With GGA-PBEsol, we obtain for AlB2-type tantalum diboride a volume of 9 Å³/atom. When it is measured, the volume is 8.90 Å³/atom (diffraction). Calculations on YRh$_{2}$ (space group Fd$\bar{3}$m) with optB86b-vdW yield a volume of 17 Å³/atom. In experiments on it, the volume is 17.29 Å³/atom (diffraction). With rev-vdW-DF2, we obtain for ordered In$_{0.5}$Al$_{0.5}$P (space group I$\bar{4}$2d) a volume of 23 Å³/atom. Calculations on LaRu$_{4}$Sb$_{12}$ (space group Im$\bar{3}$) with r²SCAN yield a volume of 24 Å³/atom. With revTPSS, we obtain for thulium phosphate (space group I4$_{1}$/amd) a volume of 12 Å³/atom. In experiments on it, the volume is 11.62 Å³/atom (diffraction). With revTPSS, we obtain for RbY(TeO$_{3}$)$_{2}$ (space group Pnma) a volume of 19 Å³/atom. In experiments on it, the volume is 17.90 Å³/atom (298 K, diffraction). With r2SCANh, we obtain for L12 PdCu$_{3}$ (space group Pm$\bar{3}$m) a volume of 12 Å³/atom. Measurements on it find a volume of 12.56 Å³/atom (diffraction). With vdW-DF3-opt2, we obtain for omeiite (OsAs$_{2}$) (space group Pnnm) a volume of 17 Å³/atom. Experimentally, it has a volume of 16.66 Å³/atom (298 K, diffraction).